SnPtSe (space group P2_13) by r2SCAN meta-GGA => volumetric mass density 10.34 g/cm³, energy relative to competing phases 7 meV per atom, cohesive energy Ec 4.46 eV atom⁻¹
GaZn3LiS5 (space group P1) by r2SCAN+rVV10 => bulk modulus B0 66 GPa
Os17Mn12 (space group I-43m) by r2SCAN meta-GGA => G 90 GPa, E-modulus 240 GPa
Pd6MnMg2 (space group P4_2/mnm), (301) surface by r2SCAN meta-GGA => WF 4.45 eV
NaAgCl4 (space group P21/c) by full matrix elements in PBEsol, on HSE06's bands => electron mobility μe (full matrix elements) 10 cm²/Vs
GaBa4O (space group P2_1/m) by r2SCAN meta-GGA => bulk modulus B0 15 GPa
Ba8Zr3Sb4O24 (space group I4/mmm) by r2SCAN with the gap of HSE06, with independent particles => largest principal refractive index in the long-wavelength limit 1.97, effective single-oscillator energy 10.3 eV
CuCd2P2O8 (space group P-1) by r2SCAN+U => volumetric mass density 4.83 g/cm³, energy relative to competing phases -18 meV per atom
moganite (SiO2) (space group C2/c) by r2SCAN meta-GGA => atomic volume 12.6 Å³ per atom; vs expt.: volume 12.67 Å³/atom (298 K, diffraction)
MgGeP2 (space group I-42d) by HSE06 hybrid DFT => calculated lowest direct bandgap 2.11 eV; vs expt.: MgGeP2 (sphalerite, F-43m): band gap 2.0 eV
LuCu4In (space group F-43m) by r2SCAN, from the Fermi surface => ⟨ħω_p⟩ 2.01 eV
Al3FeMn2 (space group P4/mmm), (110) surface by r2SCAN meta-GGA => γ_surf 1.76 J m⁻²
AlAg3 (space group R3), (01-12) surface by r2SCAN meta-GGA => γ_surf 1.11 J m⁻²
Ba2YGaTe5 (space group Cmc21) by Boltzmann equation in r2SCAN => fractional contribution of intermode tunnelling to κph at T = 300 K from the phonon Boltzmann equation in r2SCAN 8.65 %, anisotropy factor κ_lat(max)/κ_lat(min) at T = 300 K from the BTE with the r2SCAN meta-GGA 4.38, lattice thermal conductivity along the least conductive direction at 300 K (BTE, r2SCAN) 0.51 W m-1 K-1, average frequency-normalised phonon linewidth at 300 K (Boltzmann transport, r2SCAN) 1.76 %, avg. lattice thermal conductivity (LTC) at 300 K with the r2SCAN meta-GGA 1.17 W m-1 K-1
HfO2 (space group Pbcn) by r2SCAN+rVV10 => calculated bandgap 5.32 eV; vs expt.: HfO2 (phase not stated): band gap 5.78 eV
HgIn2S4 (space group Fd-3m) by Boltzmann equation in r2SCAN => fractional contribution of intermode tunnelling to κph at T = 300 K from the phonon Boltzmann equation in r2SCAN 17.25 %, anisotropy factor κ_lat(max)/κ_lat(min) at T = 300 K from the BTE with the r2SCAN meta-GGA 1.00, lattice thermal conductivity along the least conductive direction at 300 K (BTE, r2SCAN) 1.59 W m-1 K-1, average frequency-normalised phonon linewidth at 300 K (Boltzmann transport, r2SCAN) 3.86 %, avg. lattice thermal conductivity (LTC) at 300 K with the r2SCAN meta-GGA 1.59 W m-1 K-1
NdMg3 (space group Fm-3m) by r2SCAN+rVV10 (remark: 4f levels left out) => calculated bandgap 0.00 eV
Ta4SnC2 (space group Cmcm) by the bands' velocities (r2SCAN, with PBEsol's spin-orbit correction) => ωp (r2SCAN + SOC correction, if any) 2.74 eV
ZnRu5V4 (space group P4/mmm) by r2SCAN meta-GGA => volumetric mass density 9.61 g/cm³, energy relative to competing phases 19 meV per atom, cohesive energy Ec 5.51 eV atom⁻¹, D(EF) 0.73 per eV per atom
Nb4BaK3O12 (space group Im-3m) by G₀W₀@r2SCAN => reduction in band dispersion at EF by G₀W₀ corrections to r²SCAN 1 %, G0W0 occupied bandwidth (r2SCAN starting point) 0.41 eV, G0W0 quasiparticle weight at the Fermi level (r2SCAN starting point) 0.656
HfTlTe2 (space group P-3m1) by r2SCAN+rVV10 => net transport spin polarization along the majority-spin direction 0.00 %, rms group velocity of electrons at the Fermi energy 6.47 10⁵ m/s, smallest principal value of the plasma frequency tensor 3.19 eV, resistivity–mean free path product 23.3 10⁻¹⁶ Ω m², ρ × λ (best axis) 20.3 10⁻¹⁶ Ω m², ρ × λ (worst-case axis) 33.0 10⁻¹⁶ Ω m²
CaAs2O6 (space group P-31m) by HSE06 hybrid DFT => calculated bandgap 5.85 eV
Bi2MgCa2 (space group Cmc2_1) by r2SCAN meta-GGA => atomic volume 31.7 Å³ per atom
Bi2BaO6 (space group P-31m) by HSE06 hybrid DFT => calculated lowest direct bandgap 2.86 eV, bandgap calculated with spin–orbit coupling (SOC) 2.85 eV; vs expt.: optical gap 2.6 eV (diffuse reflectance), optical gap 1.93 eV (diffuse reflectance)
CuAg3Cl4 (space group Pmn2_1) by r2SCAN+rVV10 => atomic volume 22.5 Å³ per atom
V4NiCuO12 (space group C2) by HSE06 hybrid DFT (remark: without scattering by spins) => κ_lat (a axis, 300 K, HSE06 BTE) 2.10 W m-1 K-1, HSE06 phonon thermal conductivity in the b direction at 300 K from Boltzmann transport theory 2.17 W m-1 K-1, lattice part of the thermal conductivity parallel to c at 300 K (Boltzmann transport theory, HSE06 hybrid DFT) 2.91 W m-1 K-1, κL,avg (300 K, isotopically pure, BTE, HSE06) 2.32 W m-1 K-1, lattice thermal conductivity along the most conductive direction at 300 K from the Boltzmann transport equation with HSE06 2.94 W m-1 K-1
Sn2Ni2VSc (space group R3m) by phonons at Γ and the response to a field (r2SCAN) => static dielectric constant εs (AMSET input) 31.2, effective energy of the polar optical phonons 32 meV
CdSeO4 (space group Pmn21) by r2SCAN, static, by perturbation theory => max. static d_eff (all polarizations parallel) 2.43 pm/V, powder-averaged static SHG coefficient 1.36 pm/V
Ga4Co5Fe (space group P4/mmm) by r2SCAN+DMFT at 600 K with a fixed double counting, paramagnetic, with an assumed rate for phonons => electrical resistivity at 600 K from dynamical mean-field theory 114 micro-ohm cm, thermopower S (DMFT, PM phase, 600 K) -20 uV/K
Co3Fe3Si2 (space group R3m) by r2SCAN+DMFT at 600 K with a fixed double counting => resistivity change with the assumed scattering rate scaled by 0.1 5 %, paramagnetic PF (DMFT, 600 K) 8.1 μW/(cm K²), electronic thermal conductivity κe in the paramagnetic state at 600 K from DMFT 9.1 W m-1 K-1
perovskite ScGdO3 by HSE06 hybrid DFT => calculated lowest direct bandgap 6.22 eV, bandgap calculated with spin–orbit coupling (SOC) 6.19 eV, volumetric mass density 6.65 g/cm³, energy relative to competing phases 8 meV per atom; vs expt.: density 6.638 g/cm³ (perovskite, from unit-cell volume)
ZnHf2N (space group Cmcm), (001) surface by r2SCAN meta-GGA => WF 3.51 eV